- Sn<sub>2</sub>Ge<sub>2</sub>STe<sub>3</sub> [R3m, no. 160], -1.5% biaxial strain in the (0001) plane: PBEsol calculated bandgap 0.17 eV
- HgZnSe<sub>2</sub> [P-4m2, no. 115], at 1.5 GPa: PET-MAD-S 1.6+D3(BJ) (machine-learned potential) direction-averaged lattice contribution to the thermal conductivity at room temperature 1.361 W/(m·K), phonon thermal conductivity κ<sub>ph</sub> in the plane normal to c at room temperature 1.603 W/(m·K), c-axis lattice thermal conductivity at room temperature 0.879 W/(m·K), mean κ<sub>lat</sub> of the monoisotopic crystal at room temperature 1.371 W/(m·K)
- gallium vanadate [Cmcm, no. 63]: PBEsol bulk modulus B<sub>0</sub> 104 GPa
- Sr3La3P3TeSe2 [Cm]: SevenNet-l3i5 (machine-learned potential) v<sub>t</sub> (polycrystal) 2.450 km/s, Debye temperature from elastic constants 259.2 K
- Ni<sub>7</sub>Cu [Fm-3m, no. 225]: r2SCAN+rVV10 (remark: doubtful) electronic DOS in a window of about ±0.2 eV centered on the Fermi energy 1.083 states/eV per atom
- boron monosulfide [P-3m1, no. 164], on the lattice of BSe: rVV10 (remark: without LO-TO splitting) ω<sub>max</sub>(Γ) 995 cm⁻¹; vs measured: unstrained BS (rhombohedral, gamma-GaS type, R-3m): highest zone-centre phonon 1047 cm⁻¹ (powder, 300 K, Raman spectroscopy)
- Zr<sub>3</sub>Cd<sub>3</sub>Cu<sub>2</sub> [P-62m, no. 189]: PBEsol volume 18.6 A^3/atom
- CaHfN<sub>2</sub> [R-3m, no. 166]: LDA calculated bandgap 0.43 eV
- Ti<sub>6</sub>AgTe<sub>2</sub> [P-62m, no. 189]: PBEsol stiffness matrix element C44 51.82 GPa, ν (Hill average) 0.331, speed of sound (longitudinal, polycrystalline) 5.323 km/s, v<sub>t</sub> (polycrystal) 2.674 km/s, Debye temperature from elastic constants 341.5 K
- Pt3Se2 [R32]: HSE03 calculated bandgap 0.00 eV
- Pb<sub>2</sub>GeSSe<sub>2</sub> [I4mm, no. 107]: HSE06 calculated bandgap 1.26 eV
- B2 MnPd [Pm-3m], -2% biaxial strain in the (110) plane: LDA (remark: not the ground state) magnetic moment 2.12 Bohr magnetons per atom
- AlAsSiSe [P3m1, no. 156]: PBEsol+D3(BJ) formation enthalpy -0.30 eV atom⁻¹
- β-cristobalite silicon dioxide [I-42d, no. 122], -1% uniaxial strain along [110]: PET-MAD-S 1.6+D3(BJ) (machine-learned potential) volume 14.5 A^3/atom; vs measured: unstrained SiO2 (P3221): volume 12.54 Å³/atom (diffraction)
- NbMoN<sub>2</sub> [Pmc2<sub>1</sub>, no. 26]: MS1 (remark: doubtful: it includes the strain energy of another functional's geometry) formation enthalpy -0.69 eV atom⁻¹
- Al<sub>4</sub>N<sub>2</sub>AsSb [Pmm2, no. 25]: PET-OMAD-S (machine-learned potential) (remark: doubtful: it relaxed to a cell whose proportions differ from the given one's by over 8%) formation enthalpy -0.48 eV atom⁻¹
- Na<sub>3</sub>TlI<sub>4</sub> [Cmmm, no. 65]: PET-MAD-S 1.6+D3(BJ) (machine-learned potential) formation enthalpy -1.48 eV atom⁻¹
- YPd<sub>2</sub>Ge<sub>2</sub> [I4/mmm, no. 139], +1% uniaxial strain along [100]: HSE06 volume 18.3 A^3/atom
- TaRhCu<sub>4</sub> [F-43m, no. 216]: HSE06 (remark: doubtful: it includes the strain energy of another functional's geometry) formation enthalpy -0.12 eV atom⁻¹
- ZrIrGe [P-62m, no. 189]: MACE-MPA-0 (machine-learned potential) stiffness matrix element C44 108.1 GPa, ν (Hill average) 0.310, speed of sound (longitudinal, polycrystalline) 5.184 km/s, v<sub>t</sub> (polycrystal) 2.718 km/s, Debye temperature from elastic constants 352.7 K; vs measured: ZrIrGe (Pnma): Debye temperature 374 K (polycrystal, calorimetric, T^3 term of low-temperature specific heat)
- iron digermanide [P4<sub>2</sub>/mnm, no. 136]: SevenNet-0 (machine-learned potential) (remark: without LO-TO splitting) ω<sub>max</sub>(Γ) 315 cm⁻¹
- Ag5Sn2 [P4/mmm]: OFR2 electronic DOS in a window of about ±0.2 eV centered on the Fermi energy 0.328 states/eV per atom
- Ta<sub>2</sub>Ni<sub>4</sub>Al<sub>5</sub>Ge [I4/mmm, no. 139]: r2SCAN volume 13.4 A^3/atom
- NaCaP [P-62m, no. 189]: HSE06 electron effective mass 0.24 m₀